K2SrOsO6 (space group Fm-3m) by DFT-HSE06 → average volume per atom 15.8 Å3/atom
Cd4SSe3 (space group R3m), +2% biaxial strain in the (0001) plane by PET-OMat-S (machine-learned potential) → average volume per atom 29.6 Å3/atom
ordered AgIn$_{0.5}$Al$_{0.5}$SSe (space group P1) by MACE-MPA-0 (machine-learned potential) → average volume per atom 25.3 Å3/atom
Cd4SSe2Te (space group Amm2) by DFT-PBEsol → average volume per atom 28.7 Å3/atom
WMoRuPt (space group Ama2) by SG4 → average volume per atom 14.9 Å3/atom
SrSnTeO$_{6}$ (space group P312) by DFT-r2SCAN → average volume per atom 14.6 Å3/atom
NiAs-type NbS, under biaxial strain of -3% in the (10$\bar{1}$0) plane by HISS → average volume per atom 14.7 Å3/atom; vs measured: unstrained NbS (P63/mmc): volume = 15.42 Å³/atom (diffraction)
ordered Sr$_{0.75}$Ca$_{0.25}$Se$_{2}$ (space group P2), uniaxial [001] strain of +2.4% by SG4 → average volume per atom 27.2 Å3/atom